Crystal	Space group	System	experimental value	Functional	Remark	Result
MoRu<sub>4</sub>Co<sub>3</sub>	Cmm2	-	-	PBEsol+DMFT	-	calculated bandgap energy 0.00 eV
V<sub>2</sub>MoS<sub>4</sub>Se<sub>2</sub>	P-6m2	on the lattice of W2MoS4Se2	-	TASK	-	net magnetic moment μ 0.22 μ_B/atom
Ru<sub>3</sub>NiCo<sub>3</sub>	R3m	-	-	DFT-r2SCAN	doubtful	ΔE<sub>f</sub> 0.19 eV/atom
SiO2	P21/c	-2.25% biaxial strain in the (100) plane	-	DFT-PBEsol	doubtful	harmonic mean of the directional hole effective masses 2.824 m0
SrMnNiGa2	C2	-	-	DFT-HSE06	-	calculated bandgap energy 0.00 eV
Y<sub>3</sub>Pt<sub>2</sub>AuIn<sub>3</sub>	P-62m	-	-	SevenNet-l3i5 (machine-learned potential)	-	single-crystal elastic constant C44 27.55 GPa; Poisson's ratio (Voigt–Reuss–Hill average) 0.384; longitudinal wave velocity of the polycrystalline aggregate 3.491 km s⁻¹; transverse sound velocity v<sub>t</sub> of the polycrystalline aggregate 1.513 km s⁻¹; elastic Debye temperature θ<sub>D</sub> 180.3 K
SrCaCo<sub>4</sub>C<sub>4</sub>	I422	-	-	DFT-HSE06	-	average volume per atom 15.1 Å^3/atom
AgSbF<sub>6</sub>	Fm-3m	-	AgSbF6 (Ia-3): volume 14.70 Å³/atom (diffraction)	SevenNet-l3i5 (machine-learned potential)	-	average volume per atom 21.2 Å^3/atom
CoPtCuAl<sub>3</sub>	Cmmm	-	-	DFT-PBEsol	-	average volume per atom 12.8 Å^3/atom
Pb<sub>2</sub>Sn<sub>2</sub>HgS<sub>5</sub>	Cm	+0.5% biaxial strain in the (001) plane	-	DFT-HSE06	-	calculated min. direct gap 1.056 eV; ΔE vs. the undeformed cell 0.189 meV per atom; average in-plane stress (tensile positive) 0.282 GPa
Al4N2AsSb	Pmm2	+1% biaxial strain in the (100) plane	-	DFT-r2SCAN	-	b-axis length 7.389 angstrom; length of lattice vector c 5.447 angstrom
NbRu<sub>4</sub>Ge<sub>3</sub>	I4/mmm	-	-	DFT (LDA)	-	density of electronic states g(E) within roughly 0.2 eV on either side of the Fermi level 0.863 states/eV per atom